Calculations on Li5CuS3 [I-4m2] with r²SCAN yield a calculated band gap of 2.56 eV.
With HSE06, we obtain for MgAl2H8 [C2] a calculated band gap of 3.46 eV.
With r²SCAN+rVV10, we obtain for Gd(OH)3 [Cmcm] a calculated band gap of 4.16 eV.
Calculations on HfZrBr4F2 [P2/m] with r²SCAN+rVV10 yield a calculated band gap of 0.44 eV.
With HSE06, we obtain for Rb2Eu2OTe2 [I4/mmm] a calculated band gap of 1.76 eV.
Calculations on CuBeInS3 [Cc] with an optimally tuned hybrid with spin-orbit coupling yield a calculated band gap of 2.29 eV.
With r²SCAN, we obtain for Lu5Os7Ge6 [Amm2] a calculated band gap of 0.00 eV.
Experiment gives Li3TaO4 (alloy, Fm-3m) a band gap of 4.65 eV. Calculations on Li3TaO4 [Pmn21] with HSE06 yield a calculated band gap of 7.00 eV.
Calculations on SrZrF6 [Fm-3m] with PBE0 yield a calculated band gap of 10.12 eV.
Calculations on LiMgMn2S4 [P1] with r²SCAN yield a calculated band gap of 0.31 eV.
Calculations on SrCrF4 [I4/mcm] with r²SCAN yield a calculated band gap of 2.66 eV.
With LAK, we obtain for Li6AlP3 [Cm] a calculated band gap of 1.89 eV.